First-principles data

SevenNet-l3i5+D3(BJ) (machine-learned potential) run on Ge1 N8 Si5 (space group I-4), under biaxial strain of -2% in the (110) plane finished: atomic volume = 10 A^3/atom
MACE-MPA-0 (machine-learned potential) run on Cu1 Fe1 Ni4 S8 (space group F-43m) finished: enthalpy of formation = -0.3 eV per atom
revPBE run on CrMn3O6 (space group R3) finished: net magnetic moment μ = 0.3 Bohr magnetons per atom
GGA-PBE run on MoTl6 (space group Fm-3m) finished: density of states within about 0.2 eV of the Fermi energy = 0.981 states/eV per atom
WC run on Mn1 Te1 (space group P63/mmc), under biaxial strain of +1% in the (11-20) plane finished: average Fermi velocity = 3.313 10⁵ m/s, maximum atom-resolved spin moment = 3.799 μ_B [experiment: Mn1 Te1 (P63/mmc): ordered moment 4.62 μB (for Mn, at 2 K, by neutron diffraction, on a single crystal)]
PET-OMAD-S (machine-learned potential) run on Ga2 P1 Sb1 (space group P-4m2), lattice parameters set to Ga2AsSb values finished: C44 = 40.68 GPa, polycrystalline Poisson's ratio ν (Hill average) = 0.200, v_L (polycrystal) = 4.328 km s⁻¹, polycrystalline shear wave velocity = 2.650 km s⁻¹, Debye temperature from elastic constants = 295.7 K
GGA-PBEsol run on Na4 S1 Se1 (space group P4/mmm), under biaxial strain of -1% in the (001) plane finished: a-axis length = 4.638 angstrom, lattice parameter c = 6.680 angstrom, mass density = 2.346 g/cm³, average distance from each atom to its closest neighbor = 2.839 angstrom, shortest Na–neighbor distance in the first coordination shell = 2.829 angstrom, maximum first-shell bond length around sodium = 3.439 angstrom
GGA-PBE run on Ge2 Ni3 Pt1 Si2 (space group Pm) finished: a-axis length = 5.423 angstrom, unit-cell edge length b = 3.472 angstrom, lattice parameter c = 5.860 angstrom, mass density = 8.618 g/cm³, average distance from each atom to its closest neighbor = 2.352 angstrom, ∠(a, c) of the conventional cell = 90.40 deg
rev-vdW-DF2 run on Ge1 S2 Sn1 (space group Pmn21) finished: atomic volume = 23 A^3/atom
r2SCAN+rVV10 run on Ge2 In1 S5 Sb1 (space group P3m1) finished: atomic volume = 22 A^3/atom
GGA-PBE run on Ge11 Si1 (space group P3m1), ε_[11-20] = +0.75%, uniaxial finished: strain-induced change in total energy = 0.500 meV per atom, uniaxial stress σ (positive in tension) = 0.902 GPa
CHGNet 0.3.0 (machine-learned potential) run on antifluorite Rb2S (space group Fm-3m) finished: v_L (polycrystal) = 2.638 km s⁻¹, polycrystalline shear wave velocity = 1.259 km s⁻¹, Debye temperature from elastic constants = 123.4 K
RPBE run on Bi1 Cu1 F4 (space group Cmmm), pressurized to 12 GPa finished: atomic volume = 14 A^3/atom
GGA-PBEsol run on Au1 Pd1 Sn8 (space group C222), under biaxial strain of -1% in the (001) plane finished: maximum first-shell bond length around palladium = 2.785 angstrom, out-of-plane strain ε_⊥ for the (001) orientation = 0.739 %
AM05 run on Bi1 Se1 Th1 (space group P4/nmm) finished: density of states within about 0.2 eV of the Fermi energy = 0.496 states/eV per atom
PET-OMAD-S (machine-learned potential) run on In2 N4 Sc1 Y1 (space group Pm), under biaxial strain of -1.5% in the (001) plane finished: strain-induced change in total energy = 6.874 meV per atom, average in-plane normal stress (+ tensile, − compressive) = -5.928 GPa